When Rb2CoO3 (space group Cmce) is calculated with GGA-PBEsol (remark: not the ground state), the lattice parameter a is 5.737 Å, the unit cell dimension b is 11.68 Å, the c is 12.98 Å, the mass density is 4.246 g cm⁻³, the average nearest-neighbor distance ⟨dNN⟩ is 2.101 Å and the minimum interatomic distance is 1.710 Å. As measured, it has a = 5.87, c = 13.19 Å (single crystal, single-crystal diffraction, on the paper's own axes).

We ran HSE06+D3 on Hf2SnSe6 (space group P-31m) and found that its mean atomic volume is 26.3 A^3/atom.

When a two-dimensional crystal of Ga1 I1 Y1 (space group P-3m1) (number of layers: 2) is calculated with r²SCAN+D3(BJ), the average nearest-neighbor distance ⟨dNN⟩ is 2.848 Å, the thickness between the outermost atoms is 19.50 Å and the mean layer spacing is 11.47 Å.

When Al1 Ba1 Ca1 O6 Ru1 (space group F-43m) is calculated with MACE-MPA-0 (machine-learned potential) (remark: not the ground state), the maximum phonon frequency at Γ (simulation cell) is 727.5 cm-1.